First-principles data

monoclinic Ag5 As2 Cu1 S8 (C2, #5), P = 0.5 GPa / hybrid DFT (HSE06) / theoretical lowest direct band-gap energy E$_{dir}$: 1.636 eV
cubic Bi2 N1 Sb1 Zn6 (Fm-3m, #225) / PET-OMat-S (machine-learned potential) / formation energy from the elements: 0.32 eV atom⁻¹
tetragonal Au2 In1 Y2 (P4/mbm, #127) / LAK / density of states N(E) averaged over approximately E$_F$ ± 0.2 eV: 0.617 states/eV per atom
Ba2Ag4InPb3 (P-4m2) / MS-B86bl / formation energy from the elements: -0.33 eV atom⁻¹
TiSi2-type RuAl$_2$ / hybrid DFT (HSE06) / theoretical band-gap energy: 0.59 eV; vs observed: band gap = 0.3 eV (polycrystal, 95% dense, Arrhenius fit of resistivity above 500 K)
orthorhombic Cu3 Ga2 Ni3 (Pmmm, #47) / DFT (r2SCAN) / lattice parameter along the a axis: 3.615 Å / length of lattice vector b: 3.680 Å / lattice parameter c: 6.920 Å / mass density: 9.131 g/cc / mean distance to the closest neighbouring atom: 2.491 Å / shortest Cu–neighbor distance in the first coordination shell: 2.493 Å
rhombohedral I6 In1 K2 Sc1 (R3, #146) / vdW-DF-C09 / theoretical band-gap energy: 1.93 eV
LiTiPtGa (F-43m) / DFT (r2SCAN) / average electron effective mass: 0.76 mₑ
cubic As1 Ni1 Zn1 (F-43m, #216) / DFT (r2SCAN) / B$_0$: 115 GPa
Sc2TiC2 (C2/m, No. 12), lattice fixed to that of Sc2MnC2 / DFT (r2SCAN) / R(589 nm): 38.38 % / refractive index at a wavelength of 589 nm: 2.747 / imaginary part of the refractive index at 589 nm: 1.947 / refractive index at a wavelength of 193 nm: 1.814 / imaginary part of the refractive index at 193 nm: 1.783
In2Y2B3N7 (Imm2) / hybrid DFT (HSE06) / theoretical band-gap energy: 1.03 eV
V6MoFe (P4/mmm), +2.4% biaxial strain in the (001) plane / DFT (PBEsol) / atomic volume: 13.1 Å³/atom
Mo2O2ICl7 (P1), +1.5% biaxial strain in the (100) plane / TPSSh / theoretical lowest direct band-gap energy E$_{dir}$: 1.223 eV
orthorhombic Cu1 O1 (Cmce, #64) / rev-vdW-DF2 / density of states N(E) averaged over approximately E$_F$ ± 0.4 eV: 0.793 states/eV per atom
orthorhombic Fe1 La1 Sn2 (Cmcm, #63) / DFT (r2SCAN) / formation energy from the elements: -0.39 eV atom⁻¹
Cl (Cmce), +1.5% uniaxial strain along [100] / rev-vdW-DF2 / hole effective mass (harmonic mean over directions): 3.387 mₑ / energy difference ΔE with respect to the unstrained lattice: 0.106 meV/atom / uniaxial stress (+ tensile, − compressive): 0.220 GPa
tetragonal Co2 Si3 W1 (P-4m2, #115) / DFT (r2SCAN) / atomic volume: 13.4 Å³/atom
tetragonal Au5 Mg1 P1 (P4/mmm, #123) / DFT (r2SCAN) / density of states N(E) averaged over approximately E$_F$ ± 0.2 eV: 0.336 states/eV per atom
orthorhombic Cu3 Pt1 (Pmm2, #25), under uniaxial strain of -3% in the [010] direction / DFT (r2SCAN) / density of states N(E) averaged over approximately E$_F$ ± 0.2 eV: 0.294 states/eV per atom / mean Fermi speed: 6.718 10⁵ m/s / energy difference ΔE with respect to the unstrained lattice: 8.459 meV/atom / uniaxial stress (+ tensile, − compressive): -6.653 GPa
Ti6MoFe (I4/mmm), +1.5% uniaxial strain along [001] / DFT (r2SCAN) / atomic volume: 15.9 Å³/atom
KCO2H (Cmcm), +2% biaxial strain in the (100) plane, other dimensions held / AM05 / hole effective mass (harmonic mean over directions): 2.775 mₑ
Ba3Si2Ge2 (Immm) / PET-MAD-S 1.6 (machine-learned potential) / atomic volume: 29.4 Å³/atom
Mg2ZrAu (I4/mmm) / EAM (force field) (remark: doubtful: it relaxed to a cell whose proportions differ from the given one's by over 8%) / atomic volume: 20.5 Å³/atom
Ir2PtNi (I-4m2) / vdW-DF2 (remark: doubtful: it includes the strain energy of another functional's geometry) / formation energy from the elements: 0.16 eV atom⁻¹
orthorhombic C1 Te2 (Cmce, #64), P = 3 GPa / rVV10 / atomic volume: 27.1 Å³/atom
A15 Nb$_3$Ge, under biaxial strain of -0.5% in the (111) plane / DFT (PBEsol) / atomic volume: 16.5 Å³/atom; vs observed: unstrained Nb3Ge (Pm-3n): volume = 17.25 Å³/atom (diffraction)
trigonal Ag1 Cu8 (P-31m, #162), under uniaxial strain of +1% in the [1-100] direction / DFT (PBEsol) / atomic volume: 12.0 Å³/atom
orthorhombic ordered Zn$_{0.5}$Cd$_{0.5}$S$_{0.25}$Se$_{0.25}$Te$_{0.5}$ (Amm2, #38), under biaxial strain of -1.6% in the (001) plane / PBEsol+D3(BJ) (remark: doubtful: the differences between the cells may be largely numerical noise or rounding) / average electron effective mass: 0.09 mₑ
Hf2O3 (C2/m), +1.5% uniaxial strain along [010] / DFT (r2SCAN) / atomic volume: 12.9 Å³/atom
C26H10N4S4 (P-1) / r2SCAN+rVV10 / theoretical band-gap energy: 0.54 eV
tetragonal Hf1 O10 V2 W1 (P4, #75), P = 5 GPa / DFT (r2SCAN) / onset of the high-absorption region (α ≥ 10/μm): 3.439 eV / R(589 nm): 20.83 % / refractive index at a wavelength of 589 nm: 2.678 / imaginary part of the refractive index at 589 nm: 0.067 / refractive index at a wavelength of 193 nm: 1.983 / imaginary part of the refractive index at 193 nm: 1.006
C4H6N2S2Sn (Pmmn), at 4 GPa / HSE06+D3 / average electron effective mass: 0.81 mₑ